DFT results

Q: What does G0W0@r2SCAN give for TaSbO$_{4}$ (Pbcn)?
A: The calculated G₀W₀ gap is 3.67 eV.
In experiments on TaSbO4 (phase not stated), the band gap is 3.7 eV (powder).

Q: What does G0W0@r2SCAN, before the exciton give for MgZnTi2O6 (R3)?
A: The one-shot GW bandgap before subtracting the exciton binding energy is 5.42 eV.

Q: What does hybrid DFT (HSE06) give for LuGa(BO3)2 (R-3)?
A: The calculated E$_{gap}$ is 6.83 eV.

Task: estimate the r2SCANh result for Ba$_{8}$Nb$_{15}$AsO$_{48}$ (Cm).
Answer: calculated E$_{gap}$ with SO coupling 3.54 eV, crystal density 5.61 g/cm3 and energy above the convex hull of competing phases 33 meV per atom

Q: What does DFT-LDA give for Ti$_{3}$SiN (Cmcm)?
A: The crystal density is 4.95 g/cm3, the energy above the convex hull of competing phases is -45 meV per atom and the electronic DOS g(E$_{F}$) is 0.45 per eV per atom.

Task: estimate the DFT (r2SCAN) result for the (0001) surface of KMgAsO4 (R-3).
Answer: ionization potential (IP) 5.44 eV

Task: estimate the DFT (r2SCAN) result for Na$_{4}$UMo$_{4}$O$_{16}$ (I4$_{1}$/a).
Answer: maximum local magnetic moment 1.69 Bohr magnetons, μ$_{0M}$ 0.00 T and energy change from FM to the most stable non-FM ordering -12 meV per magnetic atom

Task: estimate the DFT (r2SCAN) result for a L10 CoPt(101) slab.
Answer: adsorption energy E$_{ads}$ of O at the r2SCAN level 0.11 eV, adsorption energy E$_{ads}$ of C at the r2SCAN level 2.42 eV and difference in adsorption energies (C minus O) at the r²SCAN level 2.307 eV

Q: What does DFT (r2SCAN) give for PdTl (P6$_{3}$/mmc)?
A: The atomic volume is 21.7 Å³ per atom.

Task: estimate the DFT (r2SCAN) result for MgGa$_{2}$As$_{2}$ (R$\bar{3}$m).
Answer: modulus of elasticity in shear 39 GPa and elastic modulus (E) 98 GPa

Task: estimate the r2SCAN+U result for CsNiAsO4 (R-3).
Answer: bulk elastic modulus 51 GPa

Q: What does r2SCAN+rVV10 give for GeSe$_{3}$ (P2$_{1}$/m)?
A: The formation energy from the elements is -0.03 eV atom⁻¹.

Q: What does DD-r2SCANH give for PmTiSbO$_{6}$ (P312) (remark: 4f levels left out)?
A: The calculated E$_{gap}$ is 5.62 eV.

Q: What does DFT (r2SCAN) give for Fe$_{4}$Co$_{8}$GaSi$_{3}$ (R$\bar{3}$m)?
A: The modulus of elasticity in shear is 120 GPa and the elastic modulus (E) is 306 GPa.

Task: estimate the DFT (r2SCAN) result for Co3Pt4 (I4/mmm).
Answer: bulk elastic modulus 242 GPa

Task: estimate the r2SCAN0 result for Ba$_{9}$Ca$_{17}$MnO$_{27}$ (P3m1).
Answer: crystal density 4.70 g/cm3 and energy above the convex hull of competing phases 104 meV per atom

Q: What does DFT (r2SCAN) give for CuNi$_{7}$S$_{16}$ (R$\bar{3}$)?
A: The maximum local magnetic moment is 1.28 Bohr magnetons, the μ$_{0M}$ is 0.07 T, the abs(P(E$_{F}$)) is 10 % and the energy change from FM to the most stable non-FM ordering is -63 meV per magnetic atom.

Task: estimate the hybrid DFT (HSE06) result for BaCeO3 (Pm-3m).
Answer: calculated direct band gap 4.52 eV
In the lab, BaCeO3 (Pnma) shows an optical gap of 3.1 eV (powder, onset of absorption edge, air-annealed, optical transmission).

Task: estimate the DFT (r2SCAN) result for a dilute Cu solute in Ti$_{4}$C$_{3}$ (C2/m).
Answer: Cu solution energy E$_{sol}$ 1.63 eV, enthalpy of solution of Cu at saturation 1.67 eV, ΔV per Cu atom 11.3 Å³ and change in heat of solution ΔH$_{sol}$ on going from the elemental reference to saturation 0.04 eV

Q: What does r2SCANh give for orthorhombic zinc monoantimonide?
A: The atomic volume is 24.4 Å³ per atom.
In the lab, ZnSb (Pbca) shows a volume of 24.41 Å³/atom (diffraction).

Q: What does hybrid DFT (HSE06) give for Ba$_{4}$Ga$_{6}$O$_{13}$ (Iba2)?
A: The calculated direct band gap is 4.49 eV, the crystal density is 5.36 g/cm3 and the energy above the convex hull of competing phases is 122 meV per atom.

Task: estimate the r2SCAN+rVV10 result for Ti$_{2}$GaN MAX phase.
Answer: Wulff shape elongation 1.34, equilibrium morphology flatness 1, Wulff area fraction of the main facet family 43 %, average surface energy of the equilibrium crystal shape 2.28 J m-2, formation energy of a 5-nanometer particle -1.138 eV atom⁻¹ and sphericity of the Wulff shape 0.94

Task: estimate the r2SCANh result for Ag17CuIn9Al9O36 (P3m1).
Answer: formation energy from the elements -1.62 eV atom⁻¹

Task: estimate the DFT (r2SCAN) result for BaPd$_{2}$Zn$_{2}$ (Fddd).
Answer: atomic volume 22.4 Å³ per atom